rVV10 gives a sheet of ScInNb2S4Se4 (+2% biaxial strain in its plane) (remark: doubtful: the gap is so narrow that the bands may be crossed or inverted) a theoretical lowest direct band-gap energy E_dir of 0.019 eV.

In experiments on AgInSe2 (chalcopyrite, I-42d), the band gap is 1.24 eV. HSE06 gives tetragonal AgInSe₂ in I4₁/amd a theoretical energy gap of 0.00 eV.

PBEsol predicts that trigonal Mg₂HgSeTe₂ in P3m1 (remark: doubtful) has a volume of 31.4 A^3/atom.

r2SCAN predicts that tetragonal Ca₂MnOsO₆ in I4/m has a maximum spin magnetic moment on a single atom of 4.070 μB.

In experiments on TaP (I41md), a = 3.318, c = 11.339 Å (295 K, powder X-ray diffraction) and the density is 10.9 g/cm³ (NbAs type). r2SCAN gives tetragonal TaP in I4₁md a unit-cell parameter a of 3.323 angstrom, a cell length c of 11.41 angstrom, a crystallographic density D_x of 11.17 g cm⁻³, an average nearest-neighbor distance of 2.526 angstrom, a minimum first-shell coordination distance d_min of Ta of 2.526 angstrom and a longest Ta–X distance (X = first-shell neighbor) of 2.535 angstrom.

PET-OMat-S (machine-learned potential) predicts that Fe2BiAsO6 in R3 has an elastic constant C44 of 12.24 GPa.

In the lab, Cu (Fm-3m) shows a C44 of 75.7 GPa (single crystal, 298 K), a Poisson's ratio of 0.355 (polycrystal, 99.9% pure), a longitudinal speed of sound of 5.01 km/s (298 K), a transverse speed of sound of 2325 m/s (293 K) and a Debye temperature of 344 K (fcc, 0 K, from elastic constants). RPBE predicts that fcc Cu has an elastic constant C44 of 70.58 GPa, a ν_VRH of 0.335, a longitudinal acoustic velocity (polycrystalline average) of 4.656 km s⁻¹, a polycrystalline transverse sound velocity of 2.321 km s⁻¹ and a Debye temperature from elastic constants of 334.2 K.

MACE-MPA-0 (machine-learned potential) gives monoclinic Hf₃Si₃N₈ in C2 an E_form of -1.23 eV/atom.